First-principles data

Ba1 Bi2 [C2/m] by DFT-PBEsol → volume 38.0 Å³/atom
O1 Si1 Ti3 [Pm-3m] by SevenNet-0 (machine-learned potential) → volume 12.9 Å³/atom
Nb1 Ni2 Si2 Ta1 [Pmn21], at 4 GPa by DFT-HSE06 → volume 13.0 Å³/atom
Ag1 Cu1 Hg1 S4 Si1 [I-4] by DFT (LDA) → volume 19.6 Å³/atom
Fe1 Nb6 Pd1 [Pm-3] by DFT-r2SCAN → volume 16.7 Å³/atom
TaWO5 [C2/c] by DFT-PBEsol → volume 16.0 Å³/atom
Al1 O4 W1 [Cmmm], +0.75% biaxial strain in the (001) plane by DFT-PBEsol → volume 10.0 Å³/atom [observed: unstrained Al1 O4 W1 (C2/m): volume = 9.78 Å³/atom (diffraction)]
Cu3 Ti4 W1 [P4/mmm], -3% biaxial strain in the (100) plane by DFT-PBEsol → volume 14.2 Å³/atom
Ta3 W2 [I4/mmm] by DFT-PBEsol → volume 16.7 Å³/atom
Fe3 Hf1 Sb2 Ti1 [R3m] by MACE-MPA-0 (machine-learned potential) → volume 15.6 Å³/atom
Re1 S6 V2 [Cm], -0.75% uniaxial strain along [010] by r2SCAN+rVV10 → volume 17.0 Å³/atom
S1 Se1 Sn2 [R3m] by DFT (LDA) → volume 25.3 Å³/atom
Ca3 Pb1 Se4 [Imma] by DFT-PBEsol → volume 26.3 Å³/atom
Cd2 O8 Si1 Sn2 [C2/m] by DFT-r2SCAN → volume 12.9 Å³/atom
TiAu6Al6 [Immm] by EAM (force field) (remark: doubtful: it relaxed to a cell whose proportions differ from the given one's by over 8%) → volume 18.6 Å³/atom
Au2SnSb [Pmc21] by PET-OMat-S (machine-learned potential) → volume 23.0 Å³/atom
TaNb2Cu2Al7 [Cm] by DFT-r2SCAN → volume 15.3 Å³/atom
Pd6AuAl2 [Fmmm] by MACE-MPA-0 (machine-learned potential) → volume 15.3 Å³/atom
Au2 Ga1 Pb2 [Cmc21] by DFT-PBEsol → volume 24.9 Å³/atom
chalcopyrite AgGaS2 [I-42d], +2% uniaxial strain along [100] by DFT-PBEsol → volume 21.0 Å³/atom [observed: unstrained AgGaS2 (I-42d): volume = 21.30 Å³/atom (diffraction)]
Cl6 Cu1 Ni1 Rb2 [P-3m1] by DFT (LDA) (remark: doubtful) → volume 21.8 Å³/atom
Po1 S2 Sn6 Te3 [C2/m], +0.75% uniaxial strain along [010] by DFT-PBEsol → volume 28.9 Å³/atom
S8 Ti3 Zr1 [R-3m] by rVV10 → volume 21.1 Å³/atom
F7 Ga1 Rb1 Sc1 [Imma] by DFT-r2SCAN → volume 13.4 Å³/atom